Simulation summary

C12H12S4 (space group P2_1/c), at p = 2 GPa | r²SCAN+D3(BJ) | V/N 9.1 A^3/atom; vs measured: C12H12S4 (P21/c) at ambient pressure: volume 10.66 Å³/atom (296 K, diffraction)
TiPtNi2Ge2 (space group P4mm) | r2SCAN | V/N 13.8 A^3/atom
Ta2Ir (space group I4/mmm) | MS0 | V/N 16.4 A^3/atom
ScAlSi2 (space group P-3m1) | HISS | V/N 17.6 A^3/atom
niobium monoxide (space group Pm-3m), uniaxial [111] strain of -0.75% | PET-OMAD-S (machine-learned potential) | V/N 12.3 A^3/atom; vs measured: unstrained NbO (Pm-3m): volume 12.44 Å³/atom (diffraction)
GaB2As2Sb (space group Imm2), under biaxial strain of -0.5% in the (100) plane | r2SCAN | V/N 17.8 A^3/atom
xenon (space group Im-3m), at p = 2 GPa | optB86b-vdW | V/N 46.5 A^3/atom
Y2Zn2Cu (space group C2/m) | PET-OMat-S (machine-learned potential) | V/N 20.9 A^3/atom
Ba2NiZn3Si2 (space group P3m1) | PBEsol | V/N 21.9 A^3/atom
ZrRuSi4C6 (space group Pmm2) | PBEsol | V/N 11.5 A^3/atom
Ta5Ga6 (space group Cmmm), at p = 20 GPa | PBEsol | V/N 14.6 A^3/atom
CF5NS2 (space group P-1), at p = 1.5 GPa | rev-vdW-DF2 | V/N 13.5 A^3/atom; vs measured: CF5NS2 (P-1) at ambient pressure: volume 15.72 Å³/atom (diffraction)
LuPdAl (space group Pnma), uniaxial [001] strain of +1.5% | PET-OMAD-S (machine-learned potential) | V/N 18.7 A^3/atom
TaPd (space group P4/nmm) | vdW-DF3-opt1 | V/N 16.2 A^3/atom
Hf6SiGe5 (space group C2) | r2SCAN (remark: doubtful) | V/N 17.8 A^3/atom
CuAlSTe (space group Pmm2) | MACE-MPA-0 (machine-learned potential) | V/N 23.2 A^3/atom